Simulation summary

BaNd2Ti3O10 (space group P21/m)
functional: HSE
remark: it relaxed far from the starting structure; of the electrons alone, at long wavelengths
n: 2.12
birefringence: 0.0586

cubic Laves phase Al2Gd
functional: r2SCAN+rVV10
E_f: -0.6 eV/atom

CsCl-type TmAu (space group Pm-3m)
functional: HSE06+D3
E_f: -0.9 eV/atom

HgF2 (space group Fm-3m)
functional: revTPSS
unit-cell edge length a: 5.569 Å
experiment: a = 5.54 Å (fluorite type)

L12 PdAu3 (space group Pm-3m)
functional: OFR2
unit-cell edge length a: 4.040 Å

tugarinovite (molybdenum dioxide)
functional: GGA-PBEsol
V/N: 11 Å³/atom
experiment: volume = 10.96 Å³/atom (diffraction)

Li2Se4SnZn (space group Pc, no. 7)
functional: GGA-PBEsol
E_f: -0.8 eV/atom

defect chalcopyrite HgIn2Te4 (space group I-4)
functional: vdW-DF-cx
unit-cell edge length a: 6.260 Å
cell length c: 12.372 Å
experiment: a = 6.186, c = 12.37 Å (defect chalcopyrite (uncertain), 298 K)

C15 Laves phase CeIr2
functional: HSEsol
V/N: 18 Å³/atom

calcium metagermanate perovskite (space group Pnma, no. 62)
functional: LAK
unit-cell edge length a: 5.329 Å
lattice parameter b: 7.492 Å
cell length c: 5.297 Å
experiment: a = 5.269, b = 7.445, c = 5.261 Å (diffraction, on the paper's own axes)

B1 zirconium mononitride
functional: r²SCAN
incompressibility: 264 GPa
experiment: bulk modulus = 248 GPa

β-potassium hexafluoroaluminate (space group I4/m, no. 87)
functional: HSEsol
E_f: -3.3 eV/atom
experiment: K3AlF6 (I41/a): formation enthalpy = -3330 kJ/mol (298 K, thermochemical tables)

A15-type GeV3
functional: BEEF-vdW
spin magnetic moment of V: 0.00 Bohr magnetons

NaS2Yb (space group R-3m, no. 166)
functional: RPBE
E_f: -1.5 eV/atom

CsLu7S11 (space group Cmce, no. 64)
functional: DFT-LDA
computed band-gap energy: 1.4 eV

X2-Y2SiO5 (space group C2/c)
functional: HSEsol
E_f: -3.6 eV/atom
experiment: formation enthalpy = -2868 kJ/mol (high-temperature drop solution calorimetry)